Calculations on a freestanding sheet of Bi2Se3 (bismuth(III) selenide) with rSCAN yield an E_vac − E_VBM of 5.92 eV. Calculations on Bi2CuNi5 (space group Amm2) with GGA-PBE yield a formation energy of 0.14 eV per atom. With HSE06@PBE, we obtain for a freestanding sheet of Sb2SeTe2 (remark: doubtful) an E_vac − E_VBM of 5.17 eV. With DFT-LDA, we obtain for AlIn2Sb3 (space group P3m1) a cell volume per atom of 31.6 Å3/atom. With PET-OMat-S+D3(BJ) (machine-learned potential), we obtain for anatase TiO2 (space group I41/amd) (+1% uniaxial strain along [110]) (remark: without LO-TO splitting) an ω_max(Γ) of 616 cm⁻¹. As measured, unstrained TiO2 (anatase, I41/amd) has a highest zone-centre phonon of 639 cm⁻¹ (powder, Raman). Calculations on ordered Mg0.5Zn0.25Cd0.25O (space group P-4m2) (+2% [110] uniaxial strain, lateral dimensions fixed) with GGA-PBEsol yield a CBM effective mass of 0.23 mₑ. Calculations on ordered ZnSe0.5Te0.5 (space group P3m1) (uniaxial strain ∥ [0001]: -3.6%) with GGA-PBE yield a CBM effective mass of 0.09 mₑ. Calculations on SnCs4S4 (space group P-43m) with PET-OMat-S (machine-learned potential) yield a lowest Γ-point phonon frequency excluding acoustic modes (imaginary reported as negative) of 23.92 cm⁻¹. With vdW-DF-cx, we obtain for ordered In0.5Ga0.5P0.5Sb0.5 (space group Pmm2) (under biaxial strain of +2.4% in the (100) plane) a computed band gap Eg of 0.00 eV. Calculations on a freestanding sheet of Sc2Ge2Se5 (in-plane εxx = εyy = +2%) with HSE yield a CBM depth below vacuum of 4.85 eV. With GGA-PBE, we obtain for ordered Zr0.5Ti0.5O2 (space group Cmmm) (uniaxial strain ∥ [001]: +1.5%) a computed minimum direct band gap of 2.157 eV. Experimentally, unstrained Zr0.5Ti0.5O2 (alloy, Pbcn) has a band gap of 3.65 eV (diffuse reflectance at room temperature). Calculations on ordered In0.125Al0.875N (space group P3m1) (under biaxial strain of +2% in the (10-10) plane) with HSE06@PBE yield a computed minimum direct band gap of 2.328 eV.